Simulation summary

We ran DFT-HSE06 on Fe2PtPd [P4/mmm] and found that its volume per atom is 14.1 Å³/atom. When tetragonal Zn$_{6}$CuMn [P4/mmm, #123] ((001) plane strained biaxially by +2%) is calculated with DFT-r2SCAN, the volume per atom is 13.7 Å³/atom. We ran DFT-PBEsol on rhombohedral ZnCuAgBa [R3m, #160] and found that its volume per atom is 23.5 Å³/atom. We ran DFT-HSE06 on Ca3SiO [Imma] and found that its volume per atom is 20.8 Å³/atom. Measurements on Ca3SiO (Pnma) find a volume of 20.98 Å³/atom (diffraction).